DFT results

Al2Cr5Mo [P-4m2] | TM | electronic density of states near the Fermi level (within about 0.4 eV): 0.656 states/eV per atom
AlPd2Ti [P63/mmc] | DFT (PBEsol) | electronic density of states near the Fermi level (within about 0.4 eV): 0.667 states/eV per atom
tetragonal CrB [I41/amd] | HSE12 (remark: doubtful: a missing or small moment may come from starting with too little spin, or none) | electronic density of states near the Fermi level (within about 0.4 eV): 0.352 states/eV per atom
Pt6CoFe [R-3m], superlattice, 2/2 stacking | rVV10 | electronic density of states near the Fermi level (within about 0.4 eV): 1.197 states/eV per atom | spin polarization near E_F: -36.87 % | largest on-site spin moment: 3.229 μB | magnetocrystalline anisotropy energy (positive for an easy axis): -0.004 meV atom⁻¹ | magnetocrystalline anisotropy constant K (K > 0 for an easy axis): -0.037 MJ/m³ | μ_orb of the most magnetic element: 0.100 μB
Hf2CSe [R3m] | HSE06 hybrid DFT | electronic density of states near the Fermi level (within about 0.4 eV): 0.118 states/eV per atom
PdTeSe [P-3m1], superlattice, 4/4 stacking | DFT-LDA | electronic density of states near the Fermi level (within about 0.4 eV): 0.433 states/eV per atom
Ru2ZrSi2 [I4/mmm] | rMS-RPBEl | electronic density of states near the Fermi level (within about 0.4 eV): 0.400 states/eV per atom
TiVB2 [P21/c], 2 + 2 superlattice | DFT (PBEsol) | electronic density of states near the Fermi level (within about 0.4 eV): 0.427 states/eV per atom
Hf3Zr3GeBi2 [P-6], superlattice, 1/1 stacking | GAM (remark: doubtful: it relaxed to a cell whose proportions differ from the given one's by over 8%) | electronic density of states near the Fermi level (within about 0.4 eV): 0.768 states/eV per atom
SnAuAg2 [P3m1] | r2SCAN meta-GGA | electronic density of states near the Fermi level (within about 0.4 eV): 0.308 states/eV per atom
Ti8CoIr [P4/m], 1 + 1 superlattice | DFT (PBEsol) | electronic density of states near the Fermi level (within about 0.4 eV): 1.236 states/eV per atom
GaAlNi3Ta [Pmmm], superlattice, 1/1 stacking | vdW-DF | electronic density of states near the Fermi level (within about 0.4 eV): 0.659 states/eV per atom
BiSnIn4Au4 [P3m1], superlattice, 1/1 stacking | DFT (PBEsol) (remark: doubtful: differences from other cells or methods may come from unequal k-meshes, smearings or other settings) | electronic density of states near the Fermi level (within about 0.4 eV): 0.424 states/eV per atom
CdZn2SeTe2 [C222] | optB88-vdW | electronic density of states near the Fermi level (within about 0.4 eV): 0.054 states/eV per atom
NpAl2 [P6/mmm] | DFT-LDA | electronic density of states near the Fermi level (within about 0.4 eV): 1.765 states/eV per atom | spin polarization near E_F: 30.36 % | largest on-site spin moment: 3.168 μB; vs experiment: NpAl2 (Fd-3m): ordered moment 1.5 μB (polycrystal, for Np, neutron diffraction)
Al3FeLa [Pm-3m] | DFT (PBEsol) | electronic density of states near the Fermi level (within about 0.4 eV): 0.364 states/eV per atom | Voigt–Reuss–Hill shear modulus: 69.26 GPa | polycrystalline Young's modulus (Hill): 166.8 GPa | elastic stiffness c11: 238.9 GPa | elastic stiffness c12: 21.52 GPa | elastic stiffness c44: 50.80 GPa